Within GGA-PBEsol, NbCr3Al2C2 (P3m1) is found to have an elastic stiffness coefficient c33 of 347.9 GPa, an elastic stiffness coefficient c44 of 146.7 GPa, a νH of 0.217, an aggregate compressional wave velocity VP of 8.018 km s⁻¹, a shear sound speed (polycrystalline) of 4.821 km s⁻¹ and a θD from elastic constants of 699.1 K.

Ta₃Ti₂W₃ intermetallic (Immm, #71) (-0.8% uniaxial strain along [001]) was studied in vdW-DF-cx, where its density of electronic states g(E) within roughly 0.2 eV on either side of the Fermi level equals 1.096 states/eV per atom.

Within r²SCAN, In₃PSb₂ (P4/mmm, #123) is found to have a calculated band gap of 0.00 eV.

Within GGA-PBEsol, ordered ZrTe₀.₅Se₀.₅ (P-6m2, #187) is found to have a density of electronic states g(E) within roughly 0.2 eV on either side of the Fermi level of 0.354 states/eV per atom and a mean magnitude of the group velocity on the Fermi surface of 3.590 10⁵ m/s.

Within r²SCAN, Zr2GeC MAX phase (P63/mmc) (+1.5% biaxial strain in the (0001) plane) is found to have a lattice constant a of 3.392 angstrom, a lattice constant c of 13.55 angstrom, a mass density of 6.570 g/cc, a mean nearest-neighbour distance of 2.469 angstrom, a smallest first-neighbour distance of carbon of 2.329 angstrom and a distance from C to its farthest first-shell neighbor of 2.329 angstrom.

the iron cobalt aluminum silicide Fe₂Co₂Al₃Si (P4/mmm, #123) (P4/mmm order with 25% unlike pairs) was studied in GGA-PBEsol, where its density of electronic states g(E) within roughly 0.4 eV on either side of the Fermi level equals 0.586 states/eV per atom, its spin polarisation in the vicinity of the Fermi level equals -20.95 %, its max. atomic spin moment ms equals 0.498 μ_B and its energy per atom referenced to the P4/mmm-ordered phase with 8% unlike pairs equals -17.50 meV/atom.

the potassium tin arsenide KSnAs (P6₃mc, #186) was studied in r²SCAN, where its lattice constant a equals 4.139 angstrom, its lattice constant c equals 12.81 angstrom, its mass density equals 4.067 g/cc, its mean nearest-neighbour distance equals 2.921 angstrom, its smallest first-neighbour distance of tin equals 2.729 angstrom and its distance from Sn to its farthest first-shell neighbor equals 2.729 angstrom. Experiment gives KSnAs (P63mc) a = 4.102, c = 12.816 Å (diffraction).

GeMg₈O₁₆Si₃ (Pm, #6) was studied in GGA-PBEsol, where its heat of formation equals -2.80 eV atom⁻¹.

Within PBEsol+DMFT, W₂Ru intermetallic (P-3m1, #164) is found to have a maximum PM-phase persistent d-shell moment of 0.160 μ_B, a largest instantaneous d-electron local moment of 1.542 μ_B and a quasiparticle mass renormalization of 1.098.

the tantalum boride Ta₂B (I4/mcm, #140) (-1.5% uniaxial strain along [100]) was studied in PET-OMat-S (machine-learned potential), where its strain energy Es equals 4.087 meV/atom and its uniaxial stress (+ tensile, − compressive) equals -6.373 GPa.

AgBC₄P₄ (P-43m, #215) was studied in LDA (remark: doubtful), where its hole effective mass (harmonic mean over directions) equals 2.358 mₑ.

Within LDA, VMnCoNi intermetallic (Pmmm, #47) is found to have a bulk modulus B0 of 268 GPa.

Hg₅Se₃Te₄Zn₂ (R3m, #160) was studied in r2SCAN-L (remark: doubtful: it includes the strain energy of another functional's geometry), where its heat of formation equals -0.25 eV atom⁻¹.

MgScTi₄Ni₆ intermetallic (I4/mmm, #139) (-0.8% uniaxial strain along [110]) was studied in mBEEF, where its density of electronic states g(E) within roughly 0.4 eV on either side of the Fermi level equals 0.895 states/eV per atom.

cubic double perovskite Ba₂O₆WZn (on the lattice of Sr2ZnWO6) was studied in r²SCAN, where its mean nearest-neighbour distance equals 2.110 angstrom and its average of the 12 shortest interatomic distances from the Ba site equals 2.817 angstrom.

the scandium indium gallium oxide ScInGa₂O₆ (Imm2, #44) was studied in r²SCAN, where its mean atomic volume equals 11.3 Å³/atom.